compound & space group & case & theory & remark & result & experimental value \\
\hline
AlCu & P6/mmm & +1.2% axial strain in the [1-100] direction & HSEsol & - & lowest zone-center optical phonon frequency (negative if imaginary) 71.09 cm⁻¹ & - \\
AgAlCl4 & I-4 & - & DFT-PBEsol & without LO-TO splitting & ω_max(Γ) 474 cm⁻¹ & - \\
VTiCN & R3m & at 7.5 GPa & DFT (LDA) & - & lowest zone-center optical phonon frequency (negative if imaginary) 218.1 cm⁻¹ & - \\
FeInF6 & R-3 & - & DFT-HSE06 & not the ground state & calculated band gap 5.0 eV & - \\
Pt2AgAu & P2/m & - & HISS & without LO-TO splitting & ω_max(Γ) 203 cm⁻¹ & - \\
RbClF2 & R-3m & using the KClF2 cell parameters & DFT-PBEsol & - & lowest zone-center optical phonon frequency (negative if imaginary) 84.84 cm⁻¹; average electronic part of the relative permittivity 2.191; isotropically averaged refractive index n(λ → ∞) 1.480; double refraction (ne − no) 0.249 & - \\
ε-Au3In & - & under biaxial strain of +1.5% in the (001) plane & MACE-MPA-0 (machine-learned potential) & - & mean atomic volume 19 A^3/atom & unstrained Au3In (Pmmn): volume 17.98 Å³/atom (diffraction) \\
Mn3Pt & Pm-3m & - & PET-OMat-S (machine-learned potential) & - & E_f -0.2 eV/atom & - \\
Ca3AlN3 & P4/mmm & +1% axial strain in the [001] direction & DFT (LDA) & - & density of states within about 0.2 eV of the Fermi energy 0.272 states/eV per atom & - \\
Pt3Mg & Pm-3m & - & rSCAN & - & mean atomic volume 15 A^3/atom & Pt3Mg (P4/mmm): volume 14.00 Å³/atom (diffraction) \\
zinc-blende indium bismuthide & - & - & DFT-PBEsol & - & mean atomic volume 38 A^3/atom & InBi (P4/nmm): volume 29.88 Å³/atom (diffraction) \\
SnSi3Ge4 & P3m1 & - & r2SCAN+SOC & - & density of states within about 0.2 eV of the Fermi energy 0.067 states/eV per atom & - \\